Simulation summary

Calculations on RhYH$_6$ [R-3m] with DD-PBE0 yield a calculated band gap of 1.76 eV.

When WSe2 (P-6m2) is measured, the optical gap is 1.74 eV (film, 1 layer, 0 K, photoluminescence of the neutral exciton). Calculations on WSe$_2$ (tungsten(IV) selenide) [P-6m2] (at 2 GPa) with AK13 yield a calculated band gap of 1.66 eV.

Calculations on Cu$_9$MnNb$_2$ [P4/mmm] (on the lattice of Nb2MnPt9) with PBEsol+DMFT yield a calculated band gap of 0.00 eV.

Calculations on Co$_7$Ti$_5$ [P-3m1] with PBEsol+DMFT yield a calculated band gap of 0.00 eV.

Calculations on a 2D form of SnTe (stannous telluride) with HSE06@PBE yield a calculated band gap of 0.83 eV.

With v2-sregTM, we obtain for Pt$_3$FeY$_2$Si$_4$ [P-4m2] a calculated band gap of 0.00 eV.

Calculations on RbAuF$_4$ (rubidium tetrafluoroaurate(III)) [P4/mmm] (at 2.5 GPa) with LDA yield a calculated band gap of 0.00 eV.

With PBEsol, we obtain for Ga$_{12}$AuPtSr$_2$ [I4/mmm] (on the lattice of Sr2PtAuAl12) a calculated band gap of 0.00 eV.

Calculations on PdSrBr$_6$ [R-3] with DD-r2SCANH yield a calculated band gap of 2.09 eV.

With LDA, we obtain for V2CrMo [P4/mmm] (lattice fixed to that of V2CrMn) a calculated band gap of 0.00 eV.

Measurements on unstrained Na4MgSi2Se6 (C2) find a band gap of 2.85 eV (UV-vis-NIR diffuse reflectance). Calculations on Na4MgSi2Se6 [C2] (-1% uniaxial strain along [100]) with B1WC yield a calculated band gap of 3.76 eV.

With HSE06, we obtain for Be$_4$KAs$_2$P [C2/m] (remark: doubtful: the cell may not be fully relaxed) a calculated band gap of 0.65 eV.